Formula, Space group, Case, lab value, Functional, Result
ScAlN2, #33, -0.75% biaxial strain in the (100) plane, -, PBEsol, cell parameter a 5.857 angstrom; unit cell dimension b 6.798 angstrom; density 3.508 g/cm³; average nearest-neighbor distance ⟨dNN⟩ 1.928 angstrom; distance from nitrogen to the closest atom in its first coordination shell 1.870 angstrom; first-shell N bond distance (max.) 2.163 angstrom
MgS, F-43m, -, MgS (Fm-3m): volume = 17.61 Å³/atom (diffraction), revPBE, volume per atom 23.6 Å³/atom